First-principles data

When Cu2RbKC4 (P4/mmm) is calculated with M08-HX, the calculated lowest direct band-gap energy E_dir is 5.247 eV and the median ħω of optical transitions is 9.056 eV.
When Ni7Pt (P-6m2) (-2.4% biaxial strain parallel to (0001)) is calculated with hybrid DFT (HSE06) (remark: doubtful: the cells may be in different spin or electronic states, so their differences needn't come from the stated change), the density of states N(E) averaged over approximately EF ± 0.2 eV is 0.310 states/eV per atom, the spin polarisation of the electronic states near the Fermi level is -33.70 % and the largest single-site spin moment (m_max) is 1.018 μB.
When Zn3CdS3Se (P3m1) is calculated with WC, the elastic constant C13 is 45.09 GPa, the elastic constant C33 is 121.7 GPa, the elastic constant C44 is 16.82 GPa, the Poisson's ratio (Hill) is 0.349, the longitudinal sound velocity vl (polycrystalline) is 4.599 km s⁻¹ and the transverse sound velocity vt of the polycrystalline aggregate is 2.216 km s⁻¹.
We ran DFT (r2SCAN) on Ta5VSi4 (P4/m) and found that its density of states N(E) averaged over approximately EF ± 0.2 eV is 0.603 states/eV per atom.
When vanadium monoselenide (VSe) (Cmcm) is calculated with vdW-DF-cx, the largest single-site spin moment (m_max) is 2.132 μB.
When PdNiBaP4 (I-4m2) (uniaxial [100] strain of -0.5%) is calculated with hybrid DFT (HSE06), the density of states N(E) averaged over approximately EF ± 0.2 eV is 0.245 states/eV per atom, the energy difference ΔE with respect to the unstrained lattice is -0.018 meV atom⁻¹ and the tension-positive uniaxial stress is -0.118 GPa.
When Mo2WNi3AlGe2 (Pm) is calculated with SevenNet-0 (machine-learned potential) (remark: doubtful: it relaxed to a cell whose proportions differ from the given one's by over 8%; without LO-TO splitting), the highest optical phonon frequency at Γ is 370 cm^-1.
We ran DFT (r2SCAN) on InSc2S (R-3m) (uniaxial [1-100] strain of +3%) and found that its calculated Eg is 0.0 eV.
We ran DFT (r2SCAN) on La3SO3 (R-3) and found that its ΔHf is -3.4 eV/atom.
We ran hybrid DFT (HSE06) on AuSrO2 (C2/m) (-1.5% uniaxial deformation along [010], cell otherwise fixed) and found that its conduction-band effective mass is 0.52 m₀.
We ran LDA (VWN) on CuGeOS (P4/nmm) and found that its calculated Eg is 0.0 eV.
When Cu3W2Ti2 (P3m1) is calculated with EAM (force field), the lowest optical phonon frequency at Γ (imaginary shown as negative) is 92.28 cm^-1.
When Fe3CrTa4 (P4/mmm) is calculated with MS1, the density of states N(E) averaged over approximately EF ± 0.4 eV is 0.694 states/eV per atom, the spin polarisation of the electronic states near the Fermi level is 48.68 % and the largest single-site spin moment (m_max) is 1.308 μB.
When bismuth tungstate (Bi2WO6) (Aea2) ((100)-plane biaxial strain: +2%, cell clamped out of plane) is calculated with DFT (PBEsol), the hole effective mass (harmonic mean over directions) is 3.277 m₀, the energy difference ΔE with respect to the unstrained lattice is 4.960 meV atom⁻¹ and the average of the two in-plane principal stresses (tension taken as positive) is 2.707 GPa.
We ran BLYP on Al2V3HfC2 (P3m1) (with the lattice vectors of HfV3In2C2) and found that its density of states N(E) averaged over approximately EF ± 0.2 eV is 0.650 states/eV per atom.
When HfO3 (Cmcm) is calculated with r2SCAN+D3(BJ), the mass per unit volume is 8.154 g/cm³, the mean nearest-neighbour distance is 1.823 Å, the unit-cell edge length a is 3.995 Å, the b-axis length is 14.40 Å, the length of lattice vector c is 3.208 Å and the O-site bond distance averaged over the first neighbor shell is 1.949 Å.
We ran WC on Au3Cu (Pmmn) and found that its volume per atom is 16 Å³/atom. As measured, Au3Cu (Pm-3m) has a volume of 15.58 Å³/atom (diffraction).
We ran evGW0@r2SCAN on Zn2Cd2Se3Te (C2) (-0.5% biaxial strain parallel to (001)) and found that its calculated Eg is 1.9 eV.
When copper(II) hexafluorozirconate (CuZrF6) (P-31c) is calculated with DFT (PBEsol), the density of states N(E) averaged over approximately EF ± 0.4 eV is 0.331 states/eV per atom, the spin polarisation of the electronic states near the Fermi level is -99.61 % and the largest single-site spin moment (m_max) is 0.767 μB.
We ran rVV10 on C8H12Cl4N4O2V2 (P-1) and found that its volume per atom is 13 Å³/atom. In experiments on it, the volume is 13.76 Å³/atom (120 K, diffraction).
We ran SevenNet-0 (machine-learned potential) on CoNi5 (P-62m) (remark: without LO-TO splitting) and found that its highest optical phonon frequency at Γ is 315 cm^-1.
When AlGa2B2As5 (R3m) (R3m-type order, 20% pairs of dissimilar atoms) is calculated with DFT (r2SCAN), the volume per atom is 19 Å³/atom.
When NbAg4 (C2/m) is calculated with PET-OMat-S (machine-learned potential), the ΔHf is 0.3 eV/atom.
When RuO4 (C2/c) (-1% biaxial strain in the (001) plane) is calculated with r2SCAN+rVV10, the conduction-band effective mass is 2.43 m₀.
We ran DFT-LDA on MoNbTe4 (Amm2) and found that its density of states N(E) averaged over approximately EF ± 0.2 eV is 0.603 states/eV per atom.
When Sn3AgCo3 (Cm) is calculated with PET-OMat-S (machine-learned potential), the lowest optical phonon frequency at Γ (imaginary shown as negative) is 71.86 cm^-1.
When ZnSr3O4 (Amm2) (with the lattice vectors of Ba3ZnO4) is calculated with G0W0+BSE, the median ħω of optical transitions is 5.944 eV.
When CuPt5 (P4/mmm) is calculated with DFT-LDA, the density of states N(E) averaged over approximately EF ± 0.2 eV is 1.585 states/eV per atom.
When Au3Ta5 (P4/mmm) is calculated with DFT (PBEsol), the mass per unit volume is 18.08 g/cm³, the mean nearest-neighbour distance is 2.820 Å, the unit-cell edge length a is 2.820 Å, the length of lattice vector c is 17.27 Å and the Ta-site bond distance averaged over the first neighbor shell is 3.004 Å.
When Ag3Au2 (I4/mmm) is calculated with DFT (r2SCAN), the density of states N(E) averaged over approximately EF ± 0.2 eV is 0.272 states/eV per atom and the energy relative to the R-3m phase is -14.36 meV atom⁻¹.
We ran DFT (PBEsol) on Pt5Pd2Fe (I4/mmm) (under an applied pressure of 1.5 GPa) and found that its optical reflectivity at a wavelength of 589 nm is 74.25 %, its n(589 nm) is 2.414, its imaginary part of the refractive index at 589 nm is 5.084, its n(193 nm) is 1.242 and its imaginary part of the refractive index at 193 nm is 1.486.
We ran PET-OMAD-S (machine-learned potential) on In2AsP (Imma) and found that its ΔHf is 0.0 eV/atom.